Computed values

Within LDA, AgZn in P-6m2 is found to have a volume of 15 Å³/atom. As measured, AgZn (Pm-3m) has a volume of 15.72 Å³/atom (diffraction).
Ti2Ag in I4/mmm (at 1.5 GPa) was studied in GGA-PBEsol, where its volume equals 16 Å³/atom.
BaSrPt2O6 in P-6m2 (at 2.5 GPa) was studied in GGA-PBEsol, where its volume equals 14 Å³/atom.
Within GGA-PBE, Ge2Sb2Te5 in No. 8 (-3% [001] uniaxial strain) is found to have a volume of 32 Å³/atom.